Simulation summary

Compound & Symmetry & Functional & Result & experiment \\
\hline
lanthanum diarsenide & P21/c, No. 14 & HSE & calculated Eg^dir 1.21 eV & - \\
KBrF6 & R-3 & PBE0 & calculated Eg^dir 6.32 eV; ρ_calc 2.36 g/cm3; energy relative to the most stable decomposition products -23 meV atom⁻¹ & - \\
BaY2S4 & C2/m, No. 12 & r2SCAN+rVV10 & calculated Eg^dir 1.01 eV & - \\
barium manganese carbonate & R-3, No. 148 & r2SCAN+U & calculated Eg^dir 4.12 eV & - \\
RbFe(SeO4)2 & C2/m, No. 12 & r²SCAN & calculated Eg^dir 2.17 eV & - \\
MoO(P2O7) & P1, No. 1 & r2SCANh & calculated Eg^dir 3.01 eV; ρ_calc 3.15 g/cm3 & - \\
TlInO2Cl2 & P2/c, No. 13 & HSE & calculated Eg^dir 2.68 eV & - \\
double perovskite Ba2CaTeO6 & - & HSE & calculated Eg^dir 5.22 eV & - \\
Li2SiN2 & P-3m1 & HSE & calculated Eg^dir 4.31 eV; ρ_calc 3.00 g/cm3; energy relative to the most stable decomposition products 321 meV atom⁻¹ & - \\
Cs2In3Br9 & P-3m1, No. 164 & HSE & calculated Eg^dir 2.05 eV & - \\
barium indium tantalate & Fm-3m, No. 225 & HSE & calculated Eg^dir 5.97 eV & - \\
delafossite cuprous ferrite & - & PBE+U & calculated Eg^dir 1.02 eV & - \\
Fe2V2O5F3 & Amm2, No. 38 & r2SCAN+U & calculated Eg^dir 0.57 eV & - \\
Bi2Hf5S13 & C2/m, No. 12 & HSE & calculated Eg^dir 1.72 eV & - \\
Ba2EuMoO6 & Fm-3m & HSE & calculated Eg^dir 0.47 eV & - \\
double perovskite Ba2InSbO6 & - & HSE & calculated Eg^dir 2.62 eV & - \\
CsTlTiO3 & Cmcm, No. 63 & HSEsol & calculated Eg^dir 4.35 eV; ρ_calc 6.12 g/cm3 & - \\
Ra2BaCl6 & P-62m & HSE & calculated Eg^dir 5.89 eV & - \\
PbGeTe2 & R3m & HSE & calculated Eg^dir 1.25 eV & - \\
BaSrZr2O3N2 & P4/nmm, No. 129 & GGA-PBEsol & calculated Eg^dir 1.46 eV & - \\
Rb3InS3 & C2/m & HSE & calculated Eg^dir 3.46 eV & - \\
CdBeCrF4 & P4/n & r2SCAN+U & calculated Eg^dir 2.12 eV & - \\
LiGaSe2 & Pna21 & HSE & calculated Eg^dir 3.26 eV & band gap = 3.34 eV (single crystal, 298 K) \\
CaFeVO5 & Pbam, No. 55 & r²SCAN & calculated Eg^dir 1.22 eV & - \\
NaBaBi & P-62m, No. 189 & HSE & calculated Eg^dir 0.84 eV & - \\
NaAcS2 & R-3m, No. 166 & HSEsol & calculated Eg^dir 3.92 eV; ρ_calc 4.88 g/cm3; energy relative to the most stable decomposition products 6 meV atom⁻¹ & - \\
TlCuSb2Te4 & Cmc21, No. 36 & HSE & calculated Eg^dir 0.59 eV & - \\
LiHCl2 & Pnnm, No. 58 & optB86b-vdW & calculated Eg^dir 6.28 eV & - \\
ordered W0.5Mo0.5Te2 & P-6m2, No. 187 & HSE & calculated Eg^dir 1.24 eV & - \\
Hg3S2Cl2 & F222, No. 22 & HSE & calculated Eg^dir 3.54 eV & Hg3S2Cl2 (Pm-3n): band gap = 2.56 eV (powder, 295 K, diffuse reflectance) \\
NiSe6Cl2 & P-1 & HSE & calculated Eg^dir 1.98 eV & - \\
LiOsO2F2 & I41md, No. 109 & r2SCANh & calculated Eg^dir 1.37 eV; ρ_calc 7.09 g/cm3 & - \\